Computed values

Compound  Symmetry  System  Functional  Remark  Result  observed
As2 U1  P4/nmm  -  MACE-MPA-0 (a learned potential that was trained on PBE), at its own relaxed structure and not DFT's  -  ΔHf -0.65 eV per atom  formation enthalpy -251 kJ/mol (298 K)
geversite (PtSb2)  -  -  vdW-DF3-opt2  -  unit cell dimension a 6.520 Å  a = 6.428 Å
orthorhombic Ta3N5  -  -  PET-OMat, harmonic, on a structure that the potential relaxed and DFT didn't  without LO-TO splitting  highest phonon wavenumber at q = 0 (without LO–TO splitting) 875 cm⁻¹  Ta3N5 (orthorhombic Ta3N5, Cmcm): highest zone-centre phonon 910 cm⁻¹ (film, 300 K, Raman spectroscopy)
B2 ScPt  Pm-3m  -  BEEF-vdW, with its ensemble's spread  -  ΔHf -1.21 eV per atom  formation enthalpy -209.6 kJ/mol
L21 Pd2TiIn  -  -  revTPSS  -  unit cell dimension a 6.362 Å  a = 6.365 Å
SrIn2O4  Pnma  -  HSEsol  -  average volume per atom 12.9 A^3/atom  volume 13.10 Å³/atom (diffraction)
Co1 Sc2  I4/mcm  -  revTPSS  -  unit cell dimension a 6.245 Å; lattice constant c 5.564 Å  a = 6.375, c = 5.616 Å (CuAl2 type)
Cs1 O8 Te3 Y1  R-3  geometry optimized with r2SCAN  hybrid DFT (HSE06)  -  theoretical minimum direct energy gap 4.73 eV  -
Ga1 S9 Sb1 Sm4  Aea2  -  revPBE+D3  4f levels left out  theoretical minimum direct energy gap 2.22 eV  band gap 2.23 eV (orthorhombic)
I1 In1  Cmcm  -  DFT (r2SCAN)  -  average volume per atom 37.8 A^3/atom  volume 37.20 Å³/atom (diffraction)
tetragonal CdP2  -  -  B3LYP  -  theoretical minimum direct energy gap 2.72 eV  band gap 2.02 eV (single crystal, 293 K)
Ca1 O5 Si1 Ti1  C2/c  -  PBEsol, Reuss's bound at 300 K, on the crystal relaxed again in that  -  K0 120 GPa  bulk modulus 131.4 GPa (titanite structure, A2/a, isothermal, high-pressure phase, fit to data above 3.6 GPa, K' fixed at 4, high-pressure X-ray diffraction)
Ho1 N1  Fm-3m  -  vdW-DF3-opt2  -  ΔHf -1.97 eV per atom  formation enthalpy -356 kJ/mol (rock salt)
Pd1 Sn2  I4_1/acd  -  rVV10  -  ΔHf -0.34 eV per atom  formation enthalpy -0.518 eV per atom (at 300 K, by direct drop calorimetry)
La3 Te4  I-43d  -  r2SCAN+D3  -  ΔHf -1.88 eV per atom  -
B6 Na3 O13 V1  P2_12_12_1  -  r2SCAN+rVV10  -  unit cell dimension a 7.617 Å; lattice constant b 10.128 Å; lattice constant c 12.270 Å  a = 7.736, b = 10.188, c = 12.57 Å (273 K, diffraction, on the paper's own axes)
rhombohedral CrBr3  -  -  DFT (PBEsol)  -  ΔHf -0.76 eV per atom  formation enthalpy -427 kJ/mol, or -1.11 eV/atom (298 K)
ZB InP  -  -  HSE06+D3  -  theoretical minimum direct energy gap 1.59 eV  band gap 1.35 eV (cubic (-43m))
Ni1 O1  Fm-3m  -  hybrid DFT (HSE06)  -  unit cell dimension a 4.175 Å  a = 4.177 Å (fcc)
δ-YH2  Fm-3m  -  PET-OMATPES (a learned potential that was trained on r2SCAN), at its own relaxed structure and not DFT's  -  average volume per atom 11.7 A^3/atom  volume 11.71 Å³/atom (diffraction)
gahnite (ZnAl2O4)  -  -  HSEsol  -  ΔHf -2.86 eV per atom  formation enthalpy -2067 kJ/mol, or -3.06 eV/atom (cubic)
As2 Cd4 I3  Pa-3  -  PBE0  -  theoretical energy gap 2.71 eV  -
Cd2 Eu1 P2  P-3m1  -  r2SCAN0  -  unit cell dimension a 4.333 Å; lattice constant c 7.206 Å  a = 4.325, c = 7.177 Å (trigonal CaAl2Si2-type, 298 K, XRD)
Ba1 Ga2 Ge2 O8  P2_1/c  -  RPBE  -  electronic contribution to the dielectric constant 3.02  -
inverse spinel MgFe2O4  Imma  -  HSEsol  -  theoretical energy gap 2.57 eV  -
NaVSi2O6  C2/c  -  BLYP  -  average volume per atom 11.3 A^3/atom  volume 10.67 Å³/atom (296 K, diffraction)
tetragonal TbPO4  -  -  r2SCAN0  4f levels left out  theoretical minimum direct energy gap 9.28 eV  -
ferroelectric LiTaO3  -  -  AM05  -  unit cell dimension a 5.155 Å; lattice constant c 13.798 Å  a = 5.154, c = 13.783 Å (293 K, diffraction)
olivine Tm2ZnS4  -  -  vdW-DF2  -  average volume per atom 24.8 A^3/atom  volume 23.21 Å³/atom (diffraction)
diamond cubic Si  -  -  BLYP  of the electrons alone, at long wavelengths  refractive index 3.55; birefringence Δn 0.000  refractive index 3.4179 (at 10000 nm, 300 K)
B1 C1 Mo2  Cmcm  -  DFT (PBEsol)  -  unit cell dimension a 3.079 Å; lattice constant b 17.349 Å; lattice constant c 3.047 Å  -
LaRhO3  Pnma  -  vdW-DF-cx  -  unit cell dimension a 5.781 Å; lattice constant b 7.855 Å; lattice constant c 5.443 Å  a = 3.94 Å (perovskite, only a listed, on the paper's own axes)